Computed values

compound, symmetry, theory, calculated VBM–CBM gap [eV], experiment
LuLi₂NaF₆, R3, HSE06 hybrid DFT, 9.24, -
HfCaO₃, R3c, DD-RSH-CAM with spin-orbit coupling, 7.68, -
Re₄YSi₂, Cmmm, r2SCAN meta-GGA, 0.00, -
Ti₂Ga₂O₇, I4/m, r2SCAN meta-GGA, 2.56, -
Ta₃N, C222₁, r2SCAN meta-GGA, 0.00, -
In₃CdGeN₅, P2₁, HSE06 hybrid DFT, 1.11, -
Ge₂Si₂O₇, C2, r2SCAN meta-GGA, 3.60, -
Li4TeO5, I4/m, DD-r²SCANH with spin-orbit coupling, 6.25, -
Cd16O3S13, P-4m2, r²SCAN+rVV10, 0.94, -
awaruite (Ni₃Fe), -, r2SCAN meta-GGA, 0.00, -
YHfN2F, P-3m1, r2SCAN meta-GGA, 2.40, -
B2 AlSc, -, r2SCAN meta-GGA, 0.00, -
Th8O, Fm-3m, r2SCAN meta-GGA, 0.00, -
HfTa3N6, P21/m, r2SCAN meta-GGA, 0.00, -
Cd₂Sr₂SbAsF₂, P4mm, HSE06 hybrid DFT, 1.42, -
Al₃GaV₆Ta₂Ti₂C₆, P6̄m2, r2SCAN meta-GGA, 0.00, -
α-quartz SiO₂, -, DD-r²SCANH, 10.52, "band gap 9.0 eV (quartz, approximate)"
tetragonal GeO₂, -, an optimally tuned hybrid with spin-orbit coupling, 4.57, "band gap 4.68 eV (rutile, 10 K, optical absorption)"
NpTe, Fm3̄m, r²SCAN+rVV10, 0.00, -
B4C, Cm, r²SCAN+rVV10, 3.22, "B4C (icosahedral, R-3m): band gap 2.0 eV"
Fe₄Ti₃ScSb₄, P4̄3m, r2SCAN meta-GGA, 0.00, -
NiRhBeSi, Pmmm, r2SCAN meta-GGA, 0.00, -
Zn₈TeSe₂S₅, I4̄, DD-r²SCANH with spin-orbit coupling, 3.08, -
Y₂O₄, P2₁/c, G0W0 with spin-orbit coupling, 5.77, -